According to r²SCAN, Sn-119 Mossbauer data on EuZnSn intermetallic [Pnma, orthorhombic] has a δIS (Sn, rel. to CaSnO3 or SnO2) of 1.80 mm/s, a Sn Mössbauer ΔEQ of 0.45 mm/s, a Sn-site Vzz of -5.18 ×10²¹ V/m² and an EFG asymmetry (Sn) of 0.59.
At the r²SCAN level, the cadmium rhodium neptunium oxide Cd2RhNpO8 [Cmmm, orthorhombic] shows a VB1–VB2 splitting in the spin channel of the VBM of 0.12 eV.
According to r²SCAN, the lanthanum cerium copper sulfide La2CeCuS5 [Cmc21, orthorhombic] has a PDOS(EF) of lanthanum 5d orbitals per eV per atom of La of 0.054, a PDOS(EF) of lanthanum 4f orbitals per eV per atom of La of 0.006, a PDOS(EF) of cerium 5d orbitals per eV per atom of Ce of 0.050, a PDOS(EF) of cerium 4f orbitals per eV per atom of Ce of 2.47, a PDOS(EF) of copper 3d orbitals per eV per atom of Cu of 0.026 and a PDOS(EF) of sulfur 3p orbitals per eV per atom of S of 0.006.
According to r²SCAN, TiNi3Al2 intermetallic [P-3m1, trigonal] has a reflectance dip wavelength of 560 nm and a reflectance at the local minimum of the reflection spectrum of 44 %.
At the r2SCAN+U level, the sodium manganese plutonium chloride NaMnPuCl6 [P-31c, trigonal] shows a magnitude of the Mn quadrupole coupling constant of 1.04 MHz, a highest ν_NQR(Mn) of 0.296 MHz, a Cl-site Vzz of -6.00 ×10²¹ V/m², an EFG asymmetry (Cl) of 0.35, a magnitude of the Cl quadrupole coupling constant of 11.9 MHz and a highest ν_NQR(Cl) of 6.05 MHz.
At the r2SCAN+rVV10 level, CsRbSiSeS2 [C2/m] shows a Cs-site Vzz of 3.90 ×10²¹ V/m², an EFG asymmetry (Cs) of 0.34, a magnitude of the Cs quadrupole coupling constant of 0.323 MHz, a highest ν_NQR(Cs) of 0.068 MHz, a Rb-site Vzz of 3.45 ×10²¹ V/m² and an EFG asymmetry (Rb) of 0.02.
At the r2SCAN+rVV10 level, C14H8Cl2O2 [P2/c] shows a ⟨q_Bader⟩(C) of 0.15 e, a ⟨q_Bader⟩(H) of 0.10 e, a ⟨q_Bader⟩(O) of -1.16 e and a ⟨q_Bader⟩(Cl) of -0.25 e.
According to r²SCAN, NiCu6Au5 intermetallic [Cmmm, orthorhombic] has an interband ε2 at 0.5 eV of 33, an interband ε2 at 0.75 eV of 48, an interband ε2 at 1 eV of 41, an interband ε2 at 1.25 eV of 25, an interband ε2 at 1.5 eV of 16 and an interband ε2 at 2 eV of 11.
At the r²SCAN level, Nb2Mn3Pt intermetallic [P63/mmc, hexagonal] shows an electronic DOS at the Fermi energy of 0.69 per eV per atom.
At the r2SCAN+U level, cubic Cu3B7O13Br boracite shows a volume per atom of 8.9 Å^3/atom. Experiment gives Cu3B7O13Br (F-43c) a volume of 8.90 Å³/atom (diffraction).
According to r²SCAN, Ir2AgSn4 intermetallic [R-3m, rhombohedral] has a spectral width of the hyperbolic regime of 0.00 eV and an average interband ε₂ between 800 and 2500 nm of 30.
According to r²SCAN, Y3Ir2In3 intermetallic [P-62m, hexagonal] has a real part ε1 of the complex permittivity for 633 nm light of -6.1 and an Im(ε) at 633 nm of 17.
At the r²SCAN level, Mg2AgGa2Al2 intermetallic [C2/m, monoclinic] shows a bare intraband plasma frequency ħω_p of 6.90 eV, a minimum principal-axis bare plasma energy ħω_p,min of 6.09 eV, a position of the lowest plasmon resonance of 13.08 eV, a plasmonic figure of merit −ε′/ε″ at 633 nm of 0.64, a solar absorptivity of the opaque material of 25 % and a luminous transmittance of a 10 nm thick film of 15 %.
At the r2SCAN+rVV10 level, CH4CsN3 [Pnma, orthorhombic] shows an electron effective mass along b of 0.45 m₀, an effective mass of electrons along the crystallographic c axis of 13 m₀ and an electron effective mass along the a axis of 14 m₀.
According to r2SCAN+rVV10, C4H18N2O9P2 [P-1, triclinic] has an energy offset between the first and second valence bands of 0.01 eV.
At the r²SCAN level, Cr2Mn2Fe2GeSi [P-4m2] shows a log-log slope of magnetic moment versus volume of 1.12 and a bulk modulus of elasticity of 107 GPa.